When Cd$_{4}$Hg$_{3}$S$_{6}$Se (No. 160) (under an applied pressure of 1 GPa) is calculated with r²SCAN (remark: without LO-TO splitting), the highest zone-center phonon frequency is 298 cm⁻¹.
When CdZn$_{4}$SeTe$_{4}$ (No. 160) is calculated with Stillinger-Weber (force field) (remark: without LO-TO splitting), the highest zone-center phonon frequency is 299 cm⁻¹.
We ran r²SCAN on CoNi$_{2}$Ga$_{3}$ (No. 123) (under an applied pressure of 8 GPa) (remark: without LO-TO splitting) and found that its highest zone-center phonon frequency is 259 cm⁻¹.
We ran r²SCAN on Zr$_{2}$VB$_{4}$ (No. 71) (+1.2% (001) biaxial strain) (remark: without LO-TO splitting) and found that its highest zone-center phonon frequency is 878 cm⁻¹.
We ran HSE06+D3 on SiH$_{3}$I (No. 31) (remark: without LO-TO splitting) and found that its highest zone-center phonon frequency is 2263 cm⁻¹.
When B$_{3}$GaN$_{4}$ (No. 156) is calculated with SevenNet-0 (machine-learned potential) (remark: without LO-TO splitting), the highest zone-center phonon frequency is 1133 cm⁻¹.
We ran MACE-MPA-0 (machine-learned potential) on CdMnTe$_{2}$ (No. 25) (remark: not the ground state; without LO-TO splitting) and found that its highest zone-center phonon frequency is 177 cm⁻¹.
When BaCdO$_{2}$ (No. 152) is calculated with MACE-MPA-0 (machine-learned potential) (remark: without LO-TO splitting), the highest zone-center phonon frequency is 497 cm⁻¹.
When Co$_{2}$AlGa$_{2}$ (No. 164) is calculated with HSE (remark: without LO-TO splitting), the highest zone-center phonon frequency is 375 cm⁻¹.
When ZnSe (Fm-3m) (+3% biaxial strain in the (001) plane, other dimensions held) is calculated with HSE (remark: without LO-TO splitting), the highest zone-center phonon frequency is 47 cm⁻¹. As measured, unstrained ZnSe (zincblende, F-43m) has a highest zone-centre phonon of 207 cm⁻¹ (Raman scattering).
When LaInTe2 (R3m) (-2% uniaxial strain along [11-20]) is calculated with r²SCAN (remark: without LO-TO splitting), the highest zone-center phonon frequency is 136 cm⁻¹.
We ran HSE on ZrTaW$_{2}$Ge$_{2}$ (No. 99) (in the ZrTaV$_{2}$Ge$_{2}$ lattice) (remark: without LO-TO splitting) and found that its highest zone-center phonon frequency is 305 cm⁻¹.
When PdSn$_{2}$ (No. 58) is calculated with GGA-PBEsol (remark: without LO-TO splitting), the highest zone-center phonon frequency is 194 cm⁻¹.
When strontium thioaluminate (No. 97) is calculated with r2SCAN+D3(BJ)-ATM (remark: without LO-TO splitting), the highest zone-center phonon frequency is 522 cm⁻¹.
When SrMn$_{2}$As$_{2}$ (No. 164) is calculated with r²SCAN (remark: not the ground state; doubtful: it relaxed to a cell whose proportions differ from the given one's by over 8%; without LO-TO splitting), the highest zone-center phonon frequency is 199 cm⁻¹.
We ran GGA-PBEsol on SiN$_{2}$ (No. 205) (under uniaxial strain of +1.5% in the [110] direction) (remark: without LO-TO splitting) and found that its highest zone-center phonon frequency is 1018 cm⁻¹.
When NiAu$_{2}$In$_{4}$ (No. 166) is calculated with SevenNet-0 (machine-learned potential) (remark: without LO-TO splitting), the highest zone-center phonon frequency is 189 cm⁻¹.
We ran GGA-PBEsol on ScInS$_{3}$ (No. 161) (remark: without LO-TO splitting) and found that its highest zone-center phonon frequency is 338 cm⁻¹.
We ran PET-OMAD-S (machine-learned potential) on BaYAgSe3 (Cmcm) (remark: without LO-TO splitting) and found that its highest zone-center phonon frequency is 190 cm⁻¹.
We ran LDA on LiTiNO (P-6m2) (remark: without LO-TO splitting) and found that its highest zone-center phonon frequency is 647 cm⁻¹.
When Ba2LaNbO6 (C2/m) (+2% uniaxial strain along [010], other dimensions held) is calculated with r²SCAN (remark: without LO-TO splitting), the highest zone-center phonon frequency is 747 cm⁻¹.
When Re$_{2}$GaC (No. 160) is calculated with GGA-PBEsol (remark: without LO-TO splitting), the highest zone-center phonon frequency is 689 cm⁻¹.
When MgCu$_{4}$P$_{2}$ (No. 136) (-0.8% (001) biaxial strain) is calculated with SevenNet-0 (machine-learned potential) (remark: without LO-TO splitting), the highest zone-center phonon frequency is 351 cm⁻¹.
We ran HSE on PdSn (No. 194) (remark: without LO-TO splitting) and found that its highest zone-center phonon frequency is 226 cm⁻¹.
When Cd5MgSe3Te3 (P3m1) is calculated with PET-MAD-S 1.6+D3(BJ) (machine-learned potential) (remark: without LO-TO splitting), the highest zone-center phonon frequency is 310 cm⁻¹.
We ran r2SCAN+D3(BJ) on ZrSnS$_{2}$Te$_{2}$ (No. 156) (under uniaxial strain of -1.5% in the [11$\bar{2}$0] direction) (remark: without LO-TO splitting) and found that its highest zone-center phonon frequency is 306 cm⁻¹.
We ran CHGNet 0.3.0 (machine-learned potential) on Pt$_{4}$AlGa$_{3}$Ge$_{4}$ (No. 215) (under uniaxial strain of -1% in the [001] direction) (remark: without LO-TO splitting) and found that its highest zone-center phonon frequency is 158 cm⁻¹.
When HfZrZnIn (No. 139) (under an applied pressure of 10 GPa) is calculated with GGA-PBEsol (remark: without LO-TO splitting), the highest zone-center phonon frequency is 231 cm⁻¹.
When rock-salt titanium carbide (No. 225) (under uniaxial strain of -0.75% in the [001] direction) is calculated with HSE (remark: without LO-TO splitting), the highest zone-center phonon frequency is 551 cm⁻¹.
We ran r2SCAN+D3(BJ)-ATM on Ba$_{3}$Ti$_{2}$O$_{7}$ (No. 139) (remark: without LO-TO splitting) and found that its highest zone-center phonon frequency is 614 cm⁻¹.
We ran MACE-MPA-0 (machine-learned potential) on Ti$_{3}$In (No. 139) (under uniaxial strain of -1% in the [001] direction) (remark: without LO-TO splitting) and found that its highest zone-center phonon frequency is 191 cm⁻¹.
When paramontroseite vanadium dioxide (No. 62) (-1.2% (010) biaxial strain) is calculated with r²SCAN (remark: without LO-TO splitting), the highest zone-center phonon frequency is 627 cm⁻¹. In experiments on unstrained VO2 (low-temperature phase, P21/c), the highest zone-centre phonon is 710 cm⁻¹ (infrared-active, E perpendicular to a_m, infrared spectroscopy).